DFT results

With LDA (VWN), we obtain for WPtCd in P4/nmm (+1.5% biaxial strain in the (001) plane) a computed band gap of 0.0 eV.
Calculations on magnesium boronitride (Mg3BN3) in P4/mmm, no. 123 (+3% (001) biaxial strain) with HSE06 yield a computed band gap of 0.9 eV.
With HSEsol, we obtain for stannite copper cadmium tin selenide in I-42m, no. 121 (uniaxial [001] strain of +3%) a computed band gap of 0.7 eV. Experiment gives unstrained Cu2CdSnSe4 (I-42m) a band gap of 0.96 eV.
Calculations on Rb2KTlBr4 in P2/m, no. 10 with HSE06 yield a computed band gap of 4.6 eV.
With HSE06, we obtain for AlIn2As3 in P6_322, no. 182 a computed band gap of 0.0 eV.
Calculations on alpha-quartz GeO2 in P3121 (+6.75% shear strain between [1-100] and [11-20]) with QSGW yield a computed band gap of 7.8 eV. As measured, unstrained GeO2 (hexagonal, quartz type, P3121) has a band gap of 6.6 eV.
Calculations on ordered NbSe0.75S1.25 in Cm, no. 8 with BEEF-vdW yield a computed band gap of 0.0 eV.
Calculations on zinc(II) selenide (ZnSe) with HSE06 yield a computed band gap of 2.4 eV. Experiment gives it a band gap of 2.7 eV (bulk).
With HSE06, we obtain for double perovskite Ba2ScSbO6 a computed band gap of 5.5 eV. In the lab, it shows a band gap of 4.2 eV (powder, diffuse reflectance).
With DD-r²SCANH, we obtain for SnZrSe4 in I-4, no. 82 a computed band gap of 2.1 eV.
Calculations on CsSrAs in P4/nmm, no. 129 with SCAN yield a computed band gap of 1.4 eV.
With HSE06, we obtain for ordered SrSe0.25Te0.75 in Cmmm, no. 65 (in the Ba4SeTe3 lattice) a computed band gap of 2.8 eV.